Computed values

tetragonal AlPt₂Ta [P4/mmm]
functional: GGA-PBEsol
mean atomic volume: 15.1 Å^3/atom

zinc-blende ZnSe [F-43m]
functional: GGA-PBE
mean atomic volume: 23.6 Å^3/atom
lab value: volume 22.55 Å³/atom (diffraction)

4H-metallic silver, started as P63/mmc
functional: PBE+D3(BJ)
mean atomic volume: 16.9 Å^3/atom
lab value: volume 18.04 Å³/atom (diffraction)

zinc-blende SiGe
functional: PET-OMAD-S (machine-learned potential)
mean atomic volume: 21.2 Å^3/atom

tetragonal dibarium germanate (Ba₂GeO₄) [I4/mmm]
functional: r²SCAN
mean atomic volume: 14.9 Å^3/atom

rock-salt CsF [Fm-3m], at 3 GPa
functional: GGA-PBE
mean atomic volume: 25.6 Å^3/atom
lab value: CsF (Fm-3m) at ambient pressure: volume 27.11 Å³/atom (diffraction)

B1 magnesium monoxide, at 1.5 GPa
functional: GGA-PBEsol
mean atomic volume: 9.3 Å^3/atom
lab value: MgO (Fm-3m) at ambient pressure: volume 9.34 Å³/atom (diffraction)

tetragonal HgCd₂S₃ [I4̄m2]
functional: PET-MAD-S 1.6 (machine-learned potential)
mean atomic volume: 25.6 Å^3/atom